According to r2SCAN, PtPdSi2 (platinum palladium silicide) (Pmn21) (+1% biaxial strain in the (010) plane) has a calculated band gap of 0.00 eV.
At the PBE+U level, Pb3Ti2SnO9 (lead titanium tin oxide) (Pm) (-2% biaxial strain in the (001) plane) shows a calculated band gap of 2.53 eV.
At the LDA level, chalcopyrite CuGaSe2 (I-42d) (+0.8% biaxial strain in the (001) plane) (remark: doubtful: the gap is so narrow that the bands may be crossed or inverted) shows a calculated band gap of 0.05 eV. Experimentally, unstrained CuGaSe2 (chalcopyrite, I-42d) has a band gap of 1.65 eV (298 K).
According to PBE0, high quartz (silica) (-2.25% uniaxial strain along [0001]) has a calculated band gap of 8.15 eV. Experiment gives unstrained SiO2 (phase not stated) a band gap of 9.0 eV (indirect).
At the HSEsol level, Pb4Sn2S4TeSe (Amm2) (+1% biaxial strain in the (001) plane) shows a calculated band gap of 1.18 eV.
At the PBEsol level, VCoGe (vanadium cobalt germanide) (P63/mmc) shows a calculated band gap of 0.00 eV.
At the HSE06@PBE level, wurtzite cadmium selenide (on the lattice of CdS) shows a calculated band gap of 1.65 eV. When unstrained CdSe (hexagonal, P63mc) is measured, the band gap is 1.7 eV.
According to vdW-DF-cx, TaSiC2 (P63mc) has a calculated band gap of 0.00 eV.
At the PBE level, SnPb5C4Ge2 (P3m1) shows a calculated band gap of 0.00 eV.
At the LDA+SOC level, Ge2SSe (Amm2) shows a calculated band gap of 0.36 eV. Experimentally, Ge2SSe (alloy, Pnma) has a band gap of 1.28 eV (optical absorption).
At the LAK level, MgPd3 (Cmmm) (-3.6% uniaxial strain along [001]) shows a calculated band gap of 0.00 eV.
According to rev-vdW-DF2, Ge3Hf3N8 (P-6) (+1% biaxial strain in the (0001) plane) has a calculated band gap of 1.55 eV.
According to HSE06@PBE, AgBiF4 (silver bismuth fluoride) (R-3m) (on the lattice of NaBiF4) has a calculated band gap of 4.18 eV.
At the r2SCANh level, ordered GeS0.25Se0.25Te0.5 (Pm) (Pm order with 17% unlike pairs) shows a calculated band gap of 0.81 eV.
At the WC level, intermetallic TaMoCo3Ni3 (Pm) (-2.25% biaxial strain in the (001) plane) shows a calculated band gap of 0.00 eV.
At the PBE+D3(BJ) level, W3VS8 (P-6m2) shows a calculated band gap of 0.00 eV.